GGA-PBE predicts that tetragonal ZnV2O4 ([110] axis strained by +2.4%, remaining dimensions unchanged) has a ⟨dNN⟩ of 1.999 Å, a shortest V–X distance (X in the first shell) of 2.023 Å and a largest V–ligand distance in the first coordination shell of 2.052 Å.

GGA-PBEsol gives Nb8Ni2SnSi (space group P422, no. 89) (under biaxial strain of +2.25% in the (110) plane) a relative change in the (110) interplanar spacing of -1.806 %.

rSCAN gives yttrium tantalate (space group P-4m2, no. 115) (remark: doubtful) an effective mass of electrons of 0.90 mₑ.

GGA-PBE predicts that a two-dimensional (2D) nanosheet of aluminum chloride (biaxial strain ε∥ = +2%) has an electron affinity (EA) of 2.7 eV.

RPBE predicts that Hf2P (space group P-62m) has an atomic volume of 18 Å³ per atom.

r²SCAN gives ThAu2 (space group P6/mmm, no. 191) a lowest optical phonon frequency at Γ (imaginary shown as negative) of 61.33 cm^-1.

GGA-PBE predicts that HfTiNi2Sn2 (space group Pmn2_1, no. 31) (under biaxial strain of +3% in the (100) plane) has a calculated electronic band gap of 0.2 eV.

BKS (force field) predicts that α-cristobalite silica (space group P4_12_12, no. 92) (+1.5% [110]/[001] shear strain) (remark: without LO-TO splitting) has a top zone-centre optical mode of 1236 cm^-1. When unstrained SiO2 (P41212) is measured, the highest zone-centre phonon is 1196 cm⁻¹ (powder, infrared spectroscopy).

HSE predicts that a two-dimensional (2D) nanosheet of Ge4S5Se3 (remark: doubtful: the step to a band edge, which was taken from another method's bands, may not hold here) has an ionization energy of 6.0 eV.

PW91 gives VWCN (space group R3m, no. 160) (+1% uniaxial strain parallel to [0001]) an atomic volume of 10 Å³ per atom.

revPBE predicts that BaFe2S3 (space group Cmcm, no. 63) (+1.5% uniaxial strain parallel to [100]) (remark: doubtful) has a near-Fermi-level density of states (DOS, window half-width ≈ 0.4 eV) of 0.667 states/eV per atom.

PET-MAD-S 1.6+D3(BJ) (machine-learned potential) gives In5Ga3Se6S2 (space group P3m1, no. 156) (-1.6% uniaxial strain parallel to [0001]) a strain energy of 0.939 meV atom⁻¹ and an axial stress under uniaxial loading (tensile positive) of -0.727 GPa.

BLYP gives B2 HfIr (space group Pm-3m) an atomic volume of 18 Å³ per atom.

LDA gives CoRu3Si8 (space group Pm-3m, no. 221) (remark: doubtful: it includes the strain energy of another functional's geometry) a ΔEf of -0.4 eV per atom.

r²SCAN predicts that Hf8C5 (space group R-3m, no. 166) (under biaxial strain of -2% in the (0001) plane) has a relative change in the (0001) interplanar spacing of 1.095 %.

GGA-PBEsol gives MgSnCSe (space group R3m, no. 160) a C44 of 6.84 GPa, an isotropic Poisson ratio (VRH) of 0.357, an aggregate compressional wave velocity VP of 3.975 km/s, a shear sound speed (polycrystalline) of 1.874 km/s and a Debye characteristic temperature from elastic data of 225.4 K.

GGA-PBE gives anti-NiAs-type niobium nitride (remark: doubtful: it includes the strain energy of another functional's geometry) an energy relative to the rock-salt phase of -155.2 meV atom⁻¹.

r²SCAN predicts that BeGeAs2 (space group I-42d, no. 122) has a harmonic mean of the directional hole effective masses of 0.189 mₑ and a melting point of 1360 K.

GGA-PBE predicts that La2FeAlO6 (space group P4/mmm, no. 123) has a lattice constant a of 3.821 Å, a c-axis length of 7.712 Å, a ρ of 6.733 g/cm^3, a ⟨dNN⟩ of 2.064 Å, a shortest La–X distance (X in the first shell) of 2.702 Å and a largest La–ligand distance in the first coordination shell of 2.716 Å.

GGA-PBEsol predicts that HfGeW2O10 (space group Pmm2, no. 25) has a largest Ge–ligand distance in the first coordination shell of 1.943 Å.

GW (G0W0 from PBE) predicts that Ruddlesden-Popper strontium orthotitanate has a calculated electronic band gap of 3.9 eV. When it is measured, the band gap is 3.5 eV (powder, UV-Vis against BaSO4).

r²SCAN predicts that a sheet of GeSb2SeTe3 (+1.5% biaxial strain in its plane) (remark: doubtful) has an ionization energy of 5.2 eV.

rev-vdW-DF2 predicts that beta-silicon tetrabromide (pressure: 1.5 GPa) has an effective mass of electrons of 0.57 mₑ.

GGA-PBEsol gives CdZnSeTe (space group P3m1, no. 156) (under biaxial strain of +2.25% in the (11-20) plane) an effective mass of electrons of 0.05 mₑ.

HSE06@PBE predicts that Pb2MgBr6 (space group P-3m1, no. 164) (keeping the Ba2MgBr6 lattice) has a calculated minimum direct band gap of 3.906 eV.

GGA-PBEsol predicts that rock-salt lead selenide has an atomic volume of 28 Å³ per atom. Experimentally, PbSe (Fm-3m) has a volume of 28.45 Å³/atom (120 K, diffraction).

MACE-MPA-0+D3(BJ) (machine-learned potential) gives GaAl3O6 (space group R-3, no. 148) (under biaxial strain of +1% in the (0001) plane) a strain energy of 3.110 meV atom⁻¹ and a mean biaxial stress (tension positive) of 5.168 GPa.

MACE-MPA-0 (machine-learned potential) predicts that WCo3PtFe3 (space group P-4m2, no. 115) has a lowest optical phonon frequency at Γ (imaginary shown as negative) of 87.92 cm^-1.

GGA-PBEsol gives SnHg3Hf4O12 (space group Im-3, no. 204) a ΔEf of -2.4 eV per atom.

GGA-PBEsol gives Y3Sc4GaN8 (space group Pmmm, no. 47) a ρ of 5.336 g/cm^3, a ⟨dNN⟩ of 2.260 Å, a lattice constant a of 3.264 Å, a unit-cell edge length b of 6.493 Å, a c-axis length of 9.226 Å and an avg. NN distance at the Ga site (6 neighbors) of 2.230 Å.

GGA-PBEsol predicts that In2Ga2P3As (space group Pmm2, no. 25) (-1% uniaxial strain parallel to [100]) has a calculated electronic band gap of 0.5 eV.

PBEsol+D3(BJ)+SOC predicts that sphalerite zinc telluride has an isotropic Poisson ratio (VRH) of 0.307, an aggregate compressional wave velocity VP of 3.855 km/s, a shear sound speed (polycrystalline) of 2.035 km/s and a Debye characteristic temperature from elastic data of 225.7 K. As measured, it has a Poisson's ratio of 0.3, a longitudinal speed of sound of 3.8 km/s (298 K) and a Debye temperature of 220 K.